Relaxed structures from a DFT study of Pt on Hf's site in HfZrO4 (Cmmm)

They can include metastable forms and reference structures, such as a clean host or a free molecule. Learned potentials proposed many of the starting structures, and made any amorphous part.

A periodic cell (Hf11O48PtZr12, charge -4), relaxed in DD-RSH-CAM:
72
Lattice="6.855 -6.8707 0 -6.855 -6.8707 0 0 0 -9.7154" pbc="T T T"
Hf -3.439 -10.273 -9.709
O 1.337 -10.259 -9.701
Hf 3.421 -10.291 -9.713
O -1.364 -10.136 -9.664
O 1.332 -3.457 -9.708
O -1.344 -3.45 -9.706
O 4.632 -6.982 -9.527
Zr -0.005 -10.335 -8.073
O -3.477 -8.994 -8.067
O 3.384 -9.008 -8.061
O 0.035 -8.181 -8.067
Zr -3.519 -6.879 -8.142
Zr 3.313 -6.894 -8.072
O 0.008 -5.573 -8.101
O -3.447 -4.761 -8.107
O 3.422 -4.764 -8.106
Zr 0.004 -3.396 -8.091
O -0.004 -12.261 -7.858
O 0.016 -1.497 -7.813
O -4.748 -6.861 -6.464
O -2.105 -6.873 -6.487
Hf -0.051 -6.859 -6.471
O 4.7 -6.87 -6.478
Hf 6.819 -6.87 -6.547
Hf -3.432 -3.474 -6.466
O -1.359 -3.549 -6.454
Hf 3.424 -3.463 -6.471
O -1.355 -10.234 -6.448
O 1.344 -10.249 -6.432
O 2.045 -6.87 -6.424
O 1.349 -3.547 -6.441
O 0.001 -12.396 -4.856
O -3.439 -9.004 -4.863
O 3.466 -8.996 -4.879
O -0.037 -8.203 -4.859
Zr -3.404 -6.887 -4.858
O 3.469 -4.778 -4.855
Zr -0.009 -3.406 -4.852
O 0.002 -1.361 -4.87
Zr 0.008 -10.346 -4.84
Zr 3.4 -6.884 -4.841
O -0.011 -5.565 -4.846
O -3.48 -4.775 -4.834
O 1.354 -10.128 -3.285
O -4.7 -6.974 -3.299
O -2.078 -6.877 -3.252
O 4.753 -6.933 -3.345
O 1.355 -3.592 -3.293
O -1.362 -3.542 -3.273
O -1.35 -10.331 -3.222
Hf 3.419 -10.282 -3.236
Hf 0.022 -6.892 -3.233
O 2.122 -6.876 -3.217
Hf 3.401 -3.443 -3.239
Hf 0.015 -0.024 -3.197
O 0.592 -12.205 -1.982
O 0.107 -1.595 -1.997
Zr -0.02 -10.343 -1.599
O -3.441 -8.993 -1.637
O 3.489 -8.969 -1.611
O 0.004 -8.216 -1.628
Zr -3.504 -6.856 -1.601
Zr 3.602 -6.83 -1.583
O -0.006 -5.595 -1.62
O -3.424 -4.739 -1.621
O 3.371 -4.743 -1.603
Zr -0.004 -3.451 -1.621
Pt -0.745 -12.95 -0.733
O -4.634 -6.898 -0.014
O -2.077 -6.888 -0.004
Hf -0.009 -6.903 -0.002
O 2.08 -6.884 -0.026

A periodic cell (Hf11O48PtZr12, charge -2, net moment 2 μB), relaxed in DD-RSH-CAM:
72
Lattice="6.855 -6.8707 0 -6.855 -6.8707 0 0 0 -9.7154" pbc="T T T"
Zr 0.01 -10.328 -8.094
O -3.422 -8.987 -8.094
O 3.444 -8.987 -8.094
O 0.01 -8.189 -8.092
Zr -3.437 -6.872 -8.112
Zr 3.46 -6.872 -8.112
O 0.01 -5.556 -8.092
O -3.422 -4.757 -8.094
O 3.444 -4.757 -8.094
Zr 0.01 -3.416 -8.094
O 0.01 -12.314 -7.933
O 0.01 -1.43 -7.934
Hf -3.417 -10.307 -6.475
O -1.332 -10.257 -6.462
O 1.353 -10.258 -6.462
Hf -6.844 -6.872 -6.508
O -4.731 -6.872 -6.475
O -2.083 -6.872 -6.466
Hf 0.011 -6.872 -6.479
O 2.104 -6.872 -6.466
O 4.752 -6.872 -6.474
O -1.332 -3.486 -6.462
O 1.353 -3.486 -6.462
Hf -3.417 -3.437 -6.475
O 0.01 -12.399 -4.858
Zr 0.011 -10.32 -4.858
O -3.442 -8.98 -4.858
O 3.463 -8.98 -4.858
O 0.011 -8.196 -4.858
Zr -3.409 -6.872 -4.858
Zr 3.43 -6.872 -4.858
O 0.01 -5.548 -4.858
O -3.442 -4.764 -4.858
O 3.463 -4.764 -4.858
Zr 0.011 -3.424 -4.858
O 0.011 -1.345 -4.858
O -1.332 -10.258 -3.254
O 1.353 -10.258 -3.254
O 2.104 -6.872 -3.25
O -1.332 -3.486 -3.254
O 1.353 -3.487 -3.254
Hf -3.417 -10.308 -3.241
Hf -6.845 -6.872 -3.208
O -4.731 -6.872 -3.241
O -2.084 -6.872 -3.25
Hf 0.01 -6.872 -3.237
O 4.752 -6.872 -3.241
Hf -3.417 -3.437 -3.241
O 0.011 -12.314 -1.782
O 0.012 -1.43 -1.783
Zr 0.011 -10.328 -1.622
O -3.423 -8.987 -1.622
O 3.443 -8.987 -1.622
O 0.011 -8.189 -1.624
Zr -3.438 -6.872 -1.604
Zr 3.458 -6.872 -1.604
O 0.011 -5.556 -1.624
O -3.423 -4.757 -1.622
O 3.443 -4.757 -1.622
Zr 0.011 -3.416 -1.622
Hf -3.417 -10.308 0
O -1.325 -10.291 -0.001
O 1.347 -10.291 0
Pt -6.845 -6.872 0
O -4.652 -6.872 0
O -2.071 -6.872 0
Hf 0.011 -6.872 0
O 2.092 -6.872 0
O 4.673 -6.872 -0.001
O -1.325 -3.453 -0.001
O 1.347 -3.453 0
Hf -3.417 -3.437 0

A periodic cell (Hf11O48PtZr12, charge +2, net moment 2 μB), relaxed in HSE06 with forces of up to 0.23 eV/Å left:
72
Lattice="6.855 -6.8707 0 -6.855 -6.8707 0 0 0 -9.7154" pbc="T T T"
Pt -6.839 -6.87 -9.711
O -1.318 -3.44 -9.704
O 1.343 -3.45 -9.701
O 0.03 -12.459 -8.171
O 0.002 -1.246 -8.241
Zr 0.016 -10.31 -8.108
O -3.429 -8.972 -8.098
O 3.451 -8.957 -8.11
O 0.003 -8.211 -8.094
Zr -3.442 -6.868 -8.083
O 0.003 -5.58 -8.103
O -3.425 -4.769 -8.096
O 3.457 -4.79 -8.117
Zr 0.012 -3.568 -8.109
Zr 3.325 -6.876 -8.034
Hf -3.408 -10.306 -6.482
O -1.313 -10.349 -6.483
O 1.339 -10.334 -6.477
O -4.795 -6.891 -6.487
O -2.119 -6.874 -6.489
Hf -0.041 -6.899 -6.46
O 2.082 -6.878 -6.465
O 4.771 -6.882 -6.506
Hf -3.416 -3.433 -6.478
O -1.313 -3.393 -6.505
O 1.337 -3.405 -6.502
Hf -0.009 -13.648 -6.408
O -3.403 -8.98 -4.862
O 3.428 -8.971 -4.859
Zr -3.452 -6.874 -4.859
Zr 3.473 -6.874 -4.863
O -0.021 -5.536 -4.871
O -3.401 -4.765 -4.862
O 3.423 -4.773 -4.865
Zr 0.011 -3.417 -4.864
O -0.015 -1.301 -4.859
O -0.011 -12.413 -4.824
Zr 0.012 -10.283 -4.846
O -0.022 -8.197 -4.847
O 2.084 -6.862 -3.26
Hf -3.416 -10.307 -3.242
O -1.319 -10.344 -3.223
O 1.344 -10.329 -3.226
O -4.785 -6.867 -3.245
O -2.12 -6.863 -3.233
O 4.757 -6.868 -3.225
Hf -0.042 -6.838 -3.245
Hf -3.409 -3.436 -3.239
O -1.31 -3.403 -3.229
O 1.335 -3.416 -3.236
Hf -0.012 -0.03 -3.203
Zr 3.329 -6.863 -1.69
Zr 0.012 -10.294 -1.608
O -3.435 -8.972 -1.624
O 3.467 -8.951 -1.605
O 0.002 -8.201 -1.635
Zr -3.455 -6.871 -1.643
O 0.004 -5.547 -1.606
O -3.424 -4.766 -1.619
O 3.441 -4.781 -1.608
Zr 0.016 -3.45 -1.602
O 0.007 -12.472 -1.506
O 0.03 -1.295 -1.528
Hf -3.414 -10.294 -0.003
O -1.32 -10.293 -0.001
O 1.346 -10.284 -0.003
O -4.885 -6.865 -0.005
O -2.138 -6.882 -0.004
Hf -0.034 -6.923 -0.017
O 2.117 -6.883 -0.003
O 4.956 -6.858 -0.011
Hf -3.418 -3.438 -0.002

A periodic cell (Hf11O48PtZr12, charge -2, net moment 2 μB), relaxed in HSE06 with forces of up to 0.13 eV/Å left:
72
Lattice="6.855 -6.8707 0 -6.855 -6.8707 0 0 0 -9.7154" pbc="T T T"
Zr 0.01 -10.324 -8.099
O -3.424 -8.984 -8.094
O 3.445 -8.984 -8.094
O 0.01 -8.19 -8.092
Zr -3.443 -6.872 -8.113
Zr 3.465 -6.872 -8.113
O 0.01 -5.554 -8.092
O -3.424 -4.76 -8.094
O 3.445 -4.76 -8.094
Zr 0.01 -3.42 -8.099
O 0.01 -12.317 -7.941
O 0.01 -1.427 -7.941
Hf -3.417 -10.307 -6.477
O -1.334 -10.257 -6.464
O 1.356 -10.257 -6.464
Hf -6.844 -6.872 -6.508
O -4.739 -6.872 -6.472
O -2.081 -6.872 -6.468
Hf 0.011 -6.872 -6.479
O 2.102 -6.872 -6.469
O 4.761 -6.872 -6.472
O -1.335 -3.487 -6.464
O 1.356 -3.487 -6.464
Hf -3.417 -3.437 -6.477
O 0.011 -12.398 -4.858
Zr 0.01 -10.32 -4.858
O -3.445 -8.978 -4.858
O 3.466 -8.978 -4.858
O 0.011 -8.199 -4.858
Zr -3.408 -6.872 -4.858
Zr 3.429 -6.872 -4.858
O 0.01 -5.545 -4.858
O -3.445 -4.766 -4.858
O 3.466 -4.766 -4.858
Zr 0.011 -3.424 -4.858
O 0.011 -1.346 -4.858
O -1.335 -10.257 -3.252
O 1.356 -10.257 -3.252
O -1.335 -3.487 -3.252
O 1.356 -3.487 -3.252
Hf -3.417 -10.308 -3.239
Hf -6.845 -6.872 -3.208
O -4.739 -6.872 -3.244
O -2.081 -6.872 -3.247
Hf 0.01 -6.872 -3.236
O 2.102 -6.872 -3.248
O 4.76 -6.872 -3.244
Hf -3.417 -3.437 -3.239
O 0.011 -12.317 -1.775
O 0.012 -1.428 -1.776
Zr 0.011 -10.324 -1.617
O -3.424 -8.983 -1.622
O 3.445 -8.984 -1.622
O 0.011 -8.19 -1.624
Zr -3.444 -6.872 -1.603
Zr 3.464 -6.872 -1.603
O 0.011 -5.554 -1.624
O -3.424 -4.761 -1.622
O 3.445 -4.761 -1.622
Zr 0.011 -3.42 -1.617
Hf -3.417 -10.307 -0.001
O -1.331 -10.289 -0.001
O 1.352 -10.289 0
Pt -6.844 -6.872 0
O -4.674 -6.872 0
O -2.071 -6.872 -0.001
Hf 0.01 -6.872 0
O 2.092 -6.872 0
O 4.695 -6.872 -0.001
O -1.331 -3.455 -0.001
O 1.352 -3.455 0
Hf -3.417 -3.437 0

A periodic cell (Hf11O48PtZr12, charge +2, net moment 2 μB), relaxed in DD-RSH-CAM with forces of up to 0.29 eV/Å left:
72
Lattice="6.855 -6.8707 0 -6.855 -6.8707 0 0 0 -9.7154" pbc="T T T"
Pt 0.001 -13.714 -9.71
Hf 0.001 -7.003 -9.713
O 0.001 -12.458 -8.184
O 0 -1.261 -8.248
Zr 0.001 -10.316 -8.108
O -3.439 -8.971 -8.096
O 3.441 -8.971 -8.096
O 0.001 -8.222 -8.07
Zr -3.432 -6.862 -8.093
Zr 3.434 -6.862 -8.093
O 0.001 -5.597 -8.121
O -3.41 -4.759 -8.098
O 3.412 -4.759 -8.098
Zr 0.001 -3.609 -8.11
Hf -3.426 -10.303 -6.48
O -1.321 -10.343 -6.481
O 1.323 -10.343 -6.481
Hf 3.428 -10.303 -6.48
O -4.789 -6.885 -6.498
O -2.107 -6.868 -6.474
Hf 0.001 -6.868 -6.464
O 2.108 -6.868 -6.474
O 4.791 -6.885 -6.498
O -1.308 -3.399 -6.502
O 1.31 -3.398 -6.502
Hf 0.001 -13.644 -6.433
O 0.001 -12.383 -4.866
Zr 0.001 -10.243 -4.86
O -3.423 -8.976 -4.857
O 3.424 -8.976 -4.857
O 0.001 -8.186 -4.859
Zr -3.42 -6.873 -4.856
Zr 3.421 -6.873 -4.858
O 0.001 -5.529 -4.858
O -3.414 -4.767 -4.858
O 3.415 -4.767 -4.858
Zr 0.001 -3.389 -4.854
O 0.001 -1.269 -4.855
Hf 0.001 -13.633 -3.301
Hf 0.001 -6.873 -3.255
O 1.321 -10.35 -3.235
Hf -3.426 -10.305 -3.234
O -1.319 -10.35 -3.235
O -4.793 -6.88 -3.217
O -2.104 -6.87 -3.241
O 2.106 -6.87 -3.242
O 4.794 -6.88 -3.217
Hf -3.427 -3.434 -3.234
O -1.311 -3.4 -3.212
O 1.312 -3.401 -3.212
Zr 0.001 -10.313 -1.607
O -3.437 -8.969 -1.622
O 3.438 -8.969 -1.621
O 0.001 -8.226 -1.646
Zr -3.431 -6.862 -1.626
Zr 3.433 -6.862 -1.625
O 0.001 -5.603 -1.595
O -3.41 -4.761 -1.617
O 3.412 -4.761 -1.617
Zr 0.001 -3.621 -1.611
O 0.001 -12.467 -1.52
O 0.001 -1.261 -1.463
Hf -3.422 -10.292 -0.003
O -1.326 -10.285 0
O 1.328 -10.285 0.001
Hf 3.424 -10.292 -0.002
O -2.115 -6.897 -0.002
O 2.117 -6.897 -0.001
O -4.837 -6.847 0
O 4.839 -6.847 0
O -1.314 -3.437 -0.002
O 1.315 -3.437 -0.002

A periodic cell (Hf11O48PtZr12, charge -3, atomic moments summing to 1 μB), relaxed in r2SCAN with forces of up to 0.27 eV/Å left:
72
Lattice="6.855 -6.8707 0 -6.855 -6.8707 0 0 0 -9.7154" pbc="T T T"
O -1.363 -10.27 -9.713
O 1.352 -10.27 -9.714
Zr -0.005 -10.333 -8.082
O -3.464 -8.997 -8.082
O 3.451 -8.998 -8.081
O -0.005 -8.191 -8.095
Zr -3.479 -6.879 -8.117
Zr 3.466 -6.879 -8.117
O -0.006 -5.595 -8.089
O -3.462 -4.759 -8.11
O 3.449 -4.759 -8.109
Zr -0.006 -3.482 -8.111
O -0.005 -12.336 -7.977
O -0.008 -1.63 -7.579
Hf -0.007 -13.727 -6.518
O -1.361 -10.261 -6.46
O 1.349 -10.262 -6.459
O -2.09 -6.87 -6.473
Hf -0.007 -6.883 -6.467
O 2.077 -6.87 -6.472
O -4.764 -6.836 -6.469
O 4.751 -6.835 -6.468
Hf -3.429 -3.463 -6.473
Hf 3.418 -3.462 -6.473
O -1.39 -3.628 -6.438
O 1.378 -3.627 -6.439
O -0.006 -12.401 -4.884
O -3.501 -8.98 -4.887
O 3.489 -8.98 -4.888
O -0.006 -8.181 -4.869
Zr -3.418 -6.868 -4.858
Zr 3.407 -6.869 -4.857
Zr -0.006 -3.394 -4.89
Zr -0.006 -10.343 -4.822
O -0.006 -5.555 -4.848
O -3.501 -4.756 -4.828
O 3.489 -4.756 -4.829
O -0.005 -1.335 -4.832
O -1.392 -10.107 -3.278
O 1.38 -10.107 -3.278
O -1.361 -3.477 -3.255
O 1.349 -3.477 -3.256
Hf -3.43 -10.273 -3.242
Hf 3.419 -10.272 -3.242
O -4.764 -6.901 -3.247
O -2.089 -6.867 -3.244
Hf -0.006 -6.855 -3.25
O 2.077 -6.867 -3.244
O 4.753 -6.902 -3.247
Hf -0.005 -0.013 -3.196
O -0.006 -12.103 -2.144
O -0.005 -1.404 -1.741
Zr -0.007 -10.253 -1.606
O -3.46 -8.978 -1.606
O 3.448 -8.978 -1.605
O -0.006 -8.142 -1.626
Zr -3.478 -6.858 -1.599
Zr 3.466 -6.858 -1.6
O -0.005 -5.547 -1.622
O -3.465 -4.739 -1.635
O 3.453 -4.74 -1.634
Zr -0.007 -3.408 -1.633
Hf 3.422 -10.304 0
O -4.723 -6.869 -0.001
O -2.081 -6.868 0
Hf -0.006 -6.869 0
O 2.069 -6.867 0
O 4.71 -6.87 0
Pt 6.848 -6.87 -0.006
O -1.364 -3.469 -0.003
O 1.352 -3.469 -0.003
Hf 3.422 -3.433 -0.001
